{"formula": "Ge₂Si₃", "sg": "Imma", "xc": "r2SCAN", "atomic volume [Å³/atom]": 21}
{"formula": "GeS2", "sg": "P42/nmc", "xc": "rVV10", "atomic volume [Å³/atom]": 23, "experiment": "GeS2 (I-42d): volume 22.88 Å³/atom (diffraction)"}
{"formula": "W2MoCo2Si4", "sg": "P3m1", "xc": "PET-OMat-S (machine-learned potential)", "atomic volume [Å³/atom]": 15}
{"formula": "wurtzite MnTe", "sg": "P6₃mc", "case": "under biaxial strain of -1% in the (101̄0) plane", "xc": "PBEsol", "remark": "not the ground state", "atomic volume [Å³/atom]": 30, "experiment": "unstrained MnTe (P63/mmc): volume 26.62 Å³/atom (diffraction)"}
{"formula": "Os3Si", "sg": "Fm-3m", "xc": "TM", "atomic volume [Å³/atom]": 14}
{"formula": "Co₂Ir₃Al₄", "sg": "Pmmm", "case": "↑↑ spin arrangement", "xc": "PBEsol", "atomic volume [Å³/atom]": 16}
{"formula": "α-PbF₂", "sg": "Pnma", "xc": "PET-OMat-S (machine-learned potential)", "atomic volume [Å³/atom]": 17, "experiment": "volume 16.01 Å³/atom (diffraction)"}
{"formula": "ZrTiFe2Ir2Al2", "sg": "P-4m2", "xc": "r2SCAN", "atomic volume [Å³/atom]": 14}
{"formula": "Nb₃Si₂", "sg": "P4/mbm", "xc": "PBEsol", "atomic volume [Å³/atom]": 16}
{"formula": "TaNbRh₆", "sg": "P4/mmm", "case": "under biaxial strain of -3% in the (001) plane", "xc": "PET-OMAD-S (machine-learned potential)", "atomic volume [Å³/atom]": 14}
{"formula": "zircon (ZrSiO₄)", "xc": "PBEsol", "atomic volume [Å³/atom]": 11, "experiment": "volume 10.97 Å³/atom (diffraction)"}
{"formula": "SiSn", "sg": "P4122", "xc": "rVV10", "atomic volume [Å³/atom]": 28}
{"formula": "Fe₉CoPt₂", "sg": "C2/m", "case": "under biaxial strain of +3% in the (001) plane", "xc": "PBEsol", "atomic volume [Å³/atom]": 12}
{"formula": "Rh₂Pd₂SbAs", "sg": "P4mm", "xc": "PBEsol", "atomic volume [Å³/atom]": 16}
{"formula": "Rb₂K₂AgAuAs₂", "sg": "Pm", "xc": "HSE06", "atomic volume [Å³/atom]": 32}
{"formula": "AlAu₅P", "sg": "P4/mmm", "xc": "PET-OMat-S (machine-learned potential)", "atomic volume [Å³/atom]": 18}